Simulation summary

formula, space group, case, functional, result, experiment
hexagonal Pt3 Sn2 Zn5, "P6_3/mmc, hexagonal", -, r2SCAN, atomic volume 16.9 Å3/atom, -
LaBiSbO6, P21/c, -, r²SCAN+rVV10, theoretical density 7.49 g cm⁻³, -
triclinic As1 In1 Mn1 O5, "P-1, triclinic", -, r²SCAN+U+rVV10, atomic volume 12.6 Å3/atom, -
FeSeF7, P21/c, -, r²SCAN+U+rVV10, maximum local magnetic moment 4.07 μB; saturation magnetic polarisation J_s 0.00 T; FM stabilisation energy against the most favourable competing order -86 meV per magnetic atom, -
orthorhombic Cu5 Zr3, "Cmcm, orthorhombic", -, r2SCAN, magnetic moment 0.00 μ_B/atom, -
monoclinic Ga4 O12 Ru3, "P2_1/c, monoclinic", -, r2SCAN, atomic volume 10.0 Å3/atom, -
CdMoS2, P-6m2, -, r2SCAN, heat of formation -0.69 eV atom⁻¹, -
orthorhombic Cr1 F7 V1, "Imma, orthorhombic", -, r²SCAN+U+rVV10, theoretical density 3.31 g cm⁻³; formation energy ΔE_cp relative to the most competing phases 16 meV per atom, -
hexagonal C1 Y9, "P6_3/mmc, hexagonal", -, r2SCAN, formation energy ΔE_cp relative to the most competing phases 12 meV per atom; E_coh 4.58 eV atom⁻¹; density of states at the Fermi energy 0.56 per eV per atom, -
monoclinic Hf3 N5 Sc1, "Cm, monoclinic", ISPIN = 1, r2SCAN, heat of formation -1.91 eV atom⁻¹, -
orthorhombic Fe1 Nb1 Te2, "Pmna, orthorhombic", -, r²SCAN+rVV10, atomic volume 23.6 Å3/atom, volume 22.38 Å³/atom (diffraction)
Ni2TiO5, P-1, -, r²SCAN+U, heat of formation -1.69 eV atom⁻¹, -